| Crystal | Symmetry | System | measured | Method | Remark | Result |
|---|---|---|---|---|---|---|
| LaAg2Al2 | I4/mmm | - | - | r²SCAN | - | softest optical mode frequency at q = 0 (negative if unstable) 62.63 cm⁻¹ |
| GeSiC2 | P-6m2 | -0.5% [11-20] uniaxial strain | - | rev-vdW-DF2 | - | softest optical mode frequency at q = 0 (negative if unstable) 43.40 cm⁻¹ |
| LaCu2Zn2 | I4/mmm | (110) biaxial strain, ε = +1% | - | DFT-LDA | - | DOS within ~0.2 eV of EF 0.662 states/eV per atom |
| Ti2AlAg | P4/mmm | - | - | EAM (force field) | - | bulk modulus K 85 GPa |
| Cu2CdSiSSe3 | Cm | +1.6% uniaxial strain along [100] | - | HSE | - | computed lowest direct bandgap 1.634 eV; strain energy 1.285 meV/atom; uniaxial stress (tension positive) 1.179 GPa |
| Zr2TiVN4 | P3m1 | in the unit cell of Zr2TiNbN4 | - | GGA-PBEsol | - | ρ(300 K) 76.8 μΩ cm |
| Nb2VAu | P4/mmm | - | - | GGA-PBEsol | - | bulk modulus K 193 GPa |
| MoRuIrSi3 | Pmm2 | - | - | HISS | - | volume per atom 15.5 Å³ per atom |
| HfZr2 | P6/mmm | (0001) biaxial strain, ε = -1% | - | GGA-PBEsol | without LO-TO splitting | highest phonon wavenumber at q = 0 (without LO–TO splitting) 172 cm⁻¹ |
| Ba2BiTaO6 | C2/m | +3% equibiaxial strain in (100), other strain components zero | Ba2BiTaO6 (R-3): band gap = 3.2 eV (film, 40 nm, optical absorption) | HSE | - | computed bandgap 3.56 eV |
| Ga2AlBP4 | P3m1 | +3% equibiaxial strain in (10-10), other strain components zero | - | r2SCAN+rVV10+SOC | - | computed bandgap 0.79 eV |
| TaWNb2C4 | Pmm2 | - | - | GGA-PBEsol | - | ρ(300 K) 50.0 μΩ cm |